DFT results

When LaCuOTe (P4/nmm) is measured, a = 4.181, c = 9.344 Å. Within BLYP, LaCuOTe (space group P4/nmm) is found to have a lattice constant a of 4.257 Å and a lattice constant c of 9.770 Å.
As measured, MoF5 (C2/m) has a = 9.472, b = 14.12, c = 5.086 Å (single crystal, 100 K, single-crystal XRD, on the paper's own axes). MoF5 (space group C2/m) was studied in DFT (PBEsol) (remark: it relaxed far from the starting structure), where its lattice constant a equals 10.188 Å, its lattice constant b equals 14.574 Å, its lattice constant c equals 6.164 Å and its cell angle β equals 87.48 degrees.
Ba6Al4(B6O13)(B6O14)(BO3)2 (space group P-1) was studied in LAK, where its lattice constant a equals 7.052 Å, its lattice constant b equals 13.981 Å, its lattice constant c equals 14.831 Å, its cell angle α equals 86.70 degrees, its cell angle β equals 88.91 degrees and its cell angle γ equals 83.50 degrees.
Experimentally, FeTe2 (Pnnm) has a = 5.26 Å (ε, oP6, on the paper's own axes). marcasite FeTe<sub>2</sub> (space group Pnnm) was studied in rVV10, where its lattice constant a equals 5.339 Å, its lattice constant b equals 6.347 Å and its lattice constant c equals 3.940 Å.
As measured, CrF2 (P21/c) has a = 3.505 Å (diffraction cell quoted from ICSD 31827, on the paper's own axes). Within r2SCAN0, CrF<sub>2</sub> (space group P2<sub>1</sub>/c) is found to have a lattice constant a of 3.530 Å, a lattice constant b of 4.685 Å, a lattice constant c of 5.523 Å and a cell angle β of 122.42 degrees.
Measurements on AgAsSe2 (R-3m) find a = 3.915, c = 20.376 Å (diffraction). Within OFR2, AgAsSe<sub>2</sub> (space group R-3m) is found to have a lattice constant a of 3.868 Å and a lattice constant c of 19.255 Å.
As measured, Ti2SnC (P63/mmc) has a = 3.163, c = 13.679 Å (211 MAX phase). Ti<sub>2</sub>SnC MAX phase was studied in r2SCANh, where its lattice constant a equals 3.148 Å and its lattice constant c equals 13.781 Å.
When UN (Fm-3m) is measured, a = 4.89 Å. rock-salt UN was studied in rVV10, where its lattice constant a equals 4.926 Å.
As measured, Ag (Fm-3m) has a = 4.086 Å (fcc). Within revPBE+D3, 3C-Ag is found to have a lattice constant a of 4.044 Å.
In the lab, V3Sn (Pm-3n) shows a = 4.94 Å (powder). A15 V<sub>3</sub>Sn was studied in AM05, where its lattice constant a equals 4.895 Å.
When Zn3In2S6 (P3m1) is measured, a = 3.87, c = 18.9 Å (diffraction). Within BEEF-vdW, Zn<sub>3</sub>In<sub>2</sub>S<sub>6</sub> (space group P3m1) is found to have a lattice constant a of 3.929 Å and a lattice constant c of 18.600 Å.
When CaCO3 (R-3c) is measured, a = 4.99, c = 17.002 Å (trigonal). Within r2SCAN+rVV10, calcite (CaCO<sub>3</sub>) is found to have a lattice constant a of 4.994 Å and a lattice constant c of 16.804 Å.